Simulation summary

Crystal, Space group, Case, Theory, Calculated band gap [eV], measured
tetragonal Lu2Zn2AsSbO2, "P4mm, No. 99", -, DFT-PBEsol, 0.40, -
trigonal ordered ZrS1.5Te0.5, "P3m1, No. 156", "biaxial ε_∥ = -0.5%, (0001) plane", DFT-HSE06, 0.00, -
tetragonal ordered Mg0.5Cd0.5S, "P-4m2, No. 115", -, r2SCAN+D4, 2.67, -
tetragonal Ga4Al2P3As3, "P-4m2, No. 115", -, r2SCAN+D4, 1.54, -
cubic TiIrCuAl, "F-43m, No. 216", -, DFT-HSE06, 0.00, -
MgBeZnSe3, P3m1, -, DFT (LDA), 1.92, -
rhombohedral LiMgN3O6, "R3m, No. 160", -, DFT-HSE06, 4.21, -
cubic Mn7Pd, "Im-3m, No. 229", -, DFT-HSE06, 0.00, -
trigonal BaPtWO6, "P312, No. 149", -, DFT-HSE06, 3.29, -
monoclinic ordered InP0.5Sb0.5, "C2/m, No. 12", -, SOGGA11, 0.00, -
rhombohedral MgGeN2, "R3m, No. 160", "biaxial ε_∥ = +3%, (10-10) plane", DFT-HSE06, 1.15, "MgGeN2 (Pna21): band gap 4.28 eV (film, optical transmittance)"
rhombohedral RbBiIn2Cl6, "R3, No. 146", -, DFT-HSE06, 3.85, -